Calculations on CsPbInBr5Cl in P1 (at 1.5 GPa) with HSE06 yield a calculated smallest direct gap of 3.681 eV and a hole mass (harmonic mean over directions) of 1.418 m_e.

Calculations on NbAuGa in P-6m2, No. 187 with AM05 yield a density of states within about 0.4 eV of the Fermi level of 0.643 states/eV per atom.

Calculations on Ta2MoO8 in Cmm2 (at 15 GPa) with optB88-vdW yield a hole mass (harmonic mean over directions) of 2.194 m_e.

With AM05, we obtain for PtPdTe3Se in P3m1 a calculated band gap of 0.00 eV.

With MACE-MPA-0 (machine-learned potential), we obtain for Sc4SnTe3 in Pm-3m, No. 221 a longitudinal speed of sound in a polycrystal of 4.325 km/s, a transverse speed of sound in a polycrystal of 2.493 km/s and an elastic Debye temperature of 279.9 K.

Calculations on alpha-AgGaO2 with MS2 yield a volume of 11.9 Å³ per atom. In the lab, AgGaO2 (Pna21) shows a volume of 13.59 Å³/atom (293 K, diffraction).

Calculations on MgCd5Se6 in C222, No. 21 with GLLB-SC yield a hole mass (harmonic mean over directions) of 0.320 m_e.

With r2SCAN, we obtain for LaAg3Sb2 in P-3m1 (+1.12% shear strain between [1-100] and [11-20]) an energy relative to the unstrained cell of 0.388 meV/atom and a shear stress of 0.458 GPa.

With TM, we obtain for PdPtGe in P6_3mc, No. 186 (remark: doubtful: it includes the strain energy of another functional's geometry) an energy of formation of -0.47 eV per atom.

With r2SCAN, we obtain for Ag2CuNTe4 in I-4, No. 82 a lattice constant a of 6.317 Å, a lattice constant c of 10.17 Å, a density of 6.579 g/cm³ and a mean distance to the nearest neighbour of 2.414 Å.

With r²SCAN+D3(BJ), we obtain for MgAl2Se4 in R-3m a calculated smallest direct gap of 1.801 eV.

With SevenNet-0 (machine-learned potential), we obtain for ordered Cd0.125Hg0.375Zn0.5Se in P3m1, No. 156 (remark: without LO-TO splitting) a top optical phonon of 201 cm⁻¹.